Simulation summary

HSE06 run on BiCl3, sheet, +0.8% uniaxial strain in its plane, at right angles to a shortest lattice vector finished: electron affinity = 4.25 eV
PBEsol run on NbWFe2Ga4Ge4 (I-42m) (remark: not the ground state) finished: magnetic moment = 0.31 μB per atom
PBE run on fcc gold finished: density of states within about 0.2 eV of the Fermi level = 0.293 states/eV per atom, mean Fermi velocity = 13.20 10⁵ m/s, shear modulus (Hill average) = 18.05 GPa, Young's modulus (Hill average) = 51.93 GPa, elastic constant C11 = 154.4 GPa, elastic constant C12 = 133.3 GPa; vs measured: shear modulus = 27.6 GPa, Young's modulus = 78 GPa (isotropic), C11 = 186 GPa (fcc), C12 = 169.7 GPa (single crystal, 0 K)
PET-MAD-S 1.6 (machine-learned potential) run on Zr2AuCuSi4 (P-4m2) (remark: without LO-TO splitting) finished: highest zone-center phonon = 343 cm⁻¹
r2SCAN run on zinc-blende aluminum phosphide (F-43m), (001) in-plane biaxial strain of -1.6% finished: hole mass (harmonic mean over directions) = 0.377 m_e, energy relative to the unstrained cell = 4.728 meV/atom, mean in-plane stress, positive in tension = -2.347 GPa
LDA run on La2Zr2O7 (Fd-3m), -0.8% uniaxial strain along [001] (remark: doubtful) finished: hole mass (harmonic mean over directions) = 0.817 m_e
PET-OMAD-S+D3(BJ) (machine-learned potential) run on Mo2S3Te (P3m1), +1.5% [0001] uniaxial strain finished: volume = 17.9 Å³ per atom
WC run on Li2RhGaO4 (P-3m1) finished: electron effective mass = 0.40 electron masses
PBE run on TiCrB (P-62m) finished: formation energy = -0.44 eV per atom
PBEsol run on Zn2Ge2AsP3 (C2), at p = 3 GPa finished: hole mass (harmonic mean over directions) = 0.184 m_e
LDA run on Bi2O2Te (I4/mmm) finished: density of states within about 0.2 eV of the Fermi level = 0.048 states/eV per atom
r2SCAN run on Y2ScIn3N6 (C2), +1.6% [001] uniaxial strain finished: energy relative to the unstrained cell = 2.676 meV/atom, uniaxial stress, positive in tension = 4.252 GPa
LDA run on VTiSi2 (Cmmm) finished: density of states within about 0.2 eV of the Fermi level = 0.630 states/eV per atom, mean Fermi velocity = 3.288 10⁵ m/s
PBEsol run on Li2Ni3SbO8 (R-3m), +3% biaxial strain in the (0001) plane finished: magnetic moment = 0.21 μB per atom
PBE+D3(BJ) run on CdS5 (Pmn21) finished: density = 2.720 g/cm³, mean distance to the nearest neighbour = 2.147 Å, lattice constant a = 7.171 Å, lattice constant b = 6.838 Å, lattice constant c = 6.791 Å, mean distance from the S site to its first shell of neighbours = 2.102 Å
PBEsol run on scheelite-type yttrium orthovanadate finished: volume = 11.6 Å³ per atom; vs measured: YVO4 (I41/amd): volume = 13.28 Å³/atom (diffraction)